DFT results

According to r2SCAN, the (010) surface plane of ScNiB₃ (#63) (remark: on (010), O next to Ni, H to B) has a r²SCAN barrier height ΔE‡ for dissociating adsorbed H₂O of 0.91 eV, an Ea(H₂O(g) dissociative adsorption, r2SCAN) of 0.22 eV, an energy of dissociatively adsorbed H₂O with adjacent fragments, using the r²SCAN functional of -0.46 eV and an ETS for H₂O dissociation in r2SCAN of 0.22 eV.

According to DD-r²SCANH, MgSc₄Al₆O₁₆ (#8) has a DD-r²SCANH Eg(min. direct) − Eg(fundamental) of 0.09 eV.

According to r2SCAN, KY₂AuO₅ (#127) has a formation energy of -2.50 eV atom⁻¹.

At the r2SCAN level, InMo(PO₄)₃ (#148) shows a formation energy of -2.22 eV atom⁻¹.

At the r2SCAN level, KMo₂O₄ (#2) shows a volume of 13.8 Å³ per atom.

At the HSE06 level, LiZn₆Al₁₇Te₃₂ (#81) shows a net magnetic moment μ of 0.00 μ_B/atom.

At the r2SCAN level, LiMg6V6O13 (R-3) shows a bulk modulus of 175 GPa.

According to r²SCAN+U+rVV10, V2OF8 (C2/c) has a calculated band-gap energy of 2.68 eV.

Experimentally, Nb2O5 (C2/c) has a density of 5.29 g/cm³ (B, X-ray). At the PBEsol level, B-niobium pentoxide (#15) shows a density ρ of 5.25 g/cm³ and a ΔE vs. competing phases of -59 meV atom⁻¹.

According to r2SCAN, Al₃Si (#221) has a shear modulus G of 23 GPa and a Young's modulus of 63 GPa.

At the PBEsol level, Fe8SnSe18 (C2/c) shows a formation energy of -0.41 eV atom⁻¹.

According to r2SCAN, Zr₂SiO₆ (#88) has a shear modulus G of 59 GPa and a Young's modulus of 162 GPa.

According to r2SCAN, the (110) surface plane of bcc niobium (remark: on (110), with the saddle 0.48 eV below the gas) has an Ea(H₂O(g) dissociative adsorption, r2SCAN) of 0.00 eV.

According to r²SCAN+rVV10, the (110) surface plane of LiRh₄In₅ (#12) has an electron work function of 3.97 eV.

According to r2SCAN, a neutral vacancy on the nitrogen sublattice (V_N) in MgBe₈C₃N₂ (#164) (nitrogen chemical potential at its upper limit) has a formation energy of 6.15 eV.

According to r2SCAN, the (111) surface of Zr7Co4As8 (F-43m) (no spin) (remark: may be polar) has a surface formation energy of 1.84 J m-2.

According to an independent-particle absorption spectrum (r²SCAN+rVV10, shifted to HSE06's gap), LaDyO₂Cl₂ (#129) (gap: HSE06, wavelength: 420, thickness: 500) (remark: 4f levels left out) has a calculated absorption onset relative to the band gap of 0.94 eV, a real refractive index (420 nm) of 2.04 and an optical anisotropy Δn (420 nm) of 0.030.

According to r²SCAN+rVV10, Cs₂ZnSe₂ (#12) has a formation energy of -1.11 eV atom⁻¹.

At the r²SCAN+rVV10 level, Cs₂NiSiTe₄ (#15) shows a density ρ of 4.68 g/cm³, a ΔE vs. competing phases of 150 meV atom⁻¹ and a cohesive energy per atom of 3.24 eV atom⁻¹.

According to HSE06, zinc hydroxyfluoride (Zn(OH)F) (#62) has a calculated direct band gap of 5.13 eV and a density ρ of 4.46 g/cm³.

According to r2SCAN, FrLaF₄ (#62) has a calculated band-gap energy of 6.82 eV.

According to a search for hops corrected in HSE06 (with a learned potential, which alone relaxed some or all structures), Ba₂CeO₄ (#55) (ion: Cu, by: interstitial, directions: 1) has a HSE06 migration barrier of interstitial Cu along the lowest-energy path of 0.84 eV.

Experimentally, TiO2 (P42/mnm) has a volume of 10.41 Å³/atom (diffraction). At the r2SCAN level, titanium dioxide (TiO₂) (#12) shows a volume of 13.3 Å³ per atom.

According to HSE06, NaCrTiO₄ (#14) has a calculated direct band gap of 3.58 eV.

At the r²SCAN+rVV10 level, Cs₂InAlTe₄ (#5) shows a density ρ of 4.59 g/cm³, a ΔE vs. competing phases of 26 meV atom⁻¹ and a cohesive energy per atom of 3.18 eV atom⁻¹.

At the r²SCAN+D4 level, LiCdSiO₃(OH) (#4) shows a bulk modulus of 79 GPa.

At the r²SCAN+rVV10 level, the (111) surface plane of LaYO₂(CN₂) (#10) shows an EA (semi-local DFT) of 1.40 eV and a semi-local DFT ionization potential (IP) of 5.45 eV.

According to HSE06, MgSi₄O₉ (#2) has a calculated direct band gap of 6.97 eV, a density ρ of 2.13 g/cm³ and a ΔE vs. competing phases of 22 meV atom⁻¹.

According to r²SCAN+rVV10, the (01-13) surface of Li4Sr3Mg2Sb2S4 (P-3m1) has a VBM depth below vacuum of 3.41 eV.

At the r2SCAN level, HfTaC₂ (#129) shows a bulk modulus of 290 GPa.

At the r2SCAN level, NbTcO₄ (#60) shows a volume of 10.9 Å³ per atom.

At the derived from r²SCAN, and from the RPA on the lowest face (on RPBE's orbitals, with r²SCAN's relaxation) level, cubic double perovskite Sr₂AlSbO₆ shows a RPA-based ideal brittle fracture toughness KG of 0.92 MPa √m.